Compound, Symmetry, Case, Functional, Remark, Result, lab value
RbVSe2, I-4m2, -, OFR2, doubtful: it includes the strain energy of another functional's geometry, formation enthalpy -0.92 eV per atom, -
CdNbPd2, P4/mmm, -, SevenNet-0 (machine-learned potential), -, "elastic modulus C44 49.01 GPa; Poisson's ratio from the Hill-averaged bulk and shear moduli 0.416; longitudinal wave speed cL in a polycrystal 4.127 km s⁻¹; speed of sound (shear waves, polycrystal) 1.567 km s⁻¹; Debye temperature from elastic constants 205.1 K", -
bismuth orthoniobate, C2, -, r2SCAN meta-GGA, -, computed energy gap 2.88 eV, BiNbO4 (phase not stated): band gap 3.5 eV
Ni3PdIn4, Im-3m, -, DFT-LDA, -, mean atomic volume 15.0 Å^3/atom, -
YInO2S, P4mm, -, LMBJ, -, effective mass of electrons 0.35 mₑ, -
high-pressure clinoenstatite (MgSiO3), C2/c, at 4 GPa, HSE06 hybrid DFT, -, distance from Mg to its farthest first-shell neighbor 2.271 Å; ΔV/V -3.463 %, -
InAlO3, R32, -, DFT (PBEsol), -, mean atomic volume 10.6 Å^3/atom, -
SnGe3C2, Cm, -, DFT-LDA, -, formation enthalpy 0.59 eV per atom, -
powellite (calcium molybdenum oxide), -, "+2% (001) biaxial strain, out-of-plane dimension fixed", HSE06 hybrid DFT, -, computed smallest valence-to-conduction band gap at the same k-point 4.912 eV, "unstrained CaMoO4 (I41/a): band gap 3.87 eV (powder, optical band gap)"
Mg2V2I3Br5, Cm, -, HSE06+D3(BJ), not the ground state, hole effective mass (harmonic mean over directions) 1.840 mₑ; Hill shear modulus 13.18 GPa; E_Hill 33.39 GPa; maximum zone-centre vibrational frequency of the computational cell 280.6 cm⁻¹; maximum site-projected spin moment 2.708 μ_B; excess enthalpy over a mechanical mixture of P2/m MgVI4 and P2/m MgVBr4 9.818 meV atom⁻¹, -
CH2N4, P1, at a pressure of 6 GPa, HSE06+D3(BJ), -, mean atomic volume 8.3 Å^3/atom, -
lanthanum hafnium oxide, C2/m, -, HSE06 hybrid DFT, -, computed smallest valence-to-conduction band gap at the same k-point 5.808 eV, -
Hg2Zn3S3Te2, Cm, -, mBEEF, doubtful: it includes the strain energy of another functional's geometry, formation enthalpy -0.48 eV per atom, -
CsNaH2I4, I422, -, HSE06 hybrid DFT, -, mean atomic volume 38.4 Å^3/atom, -
Co5Ni, P4/mmm, -, DFT (PBEsol), without LO-TO splitting, highest Γ-point phonon frequency 270 cm⁻¹, -
HfTi3Pd2, P4mm, -, r2SCAN meta-GGA, -, "density of states within about 0.2 eV of the Fermi energy 0.630 states/eV per atom; free-carrier plasma energy averaged over all directions 4.248 eV; unscreened plasma energy in the basal plane 4.595 eV; ωp ∥ c 3.449 eV; ⟨ρλ⟩ (orientational average) 12.22 10⁻¹⁶ Ω m²; bulk resistivity × MFP, basal plane 10.71 10⁻¹⁶ Ω m²", -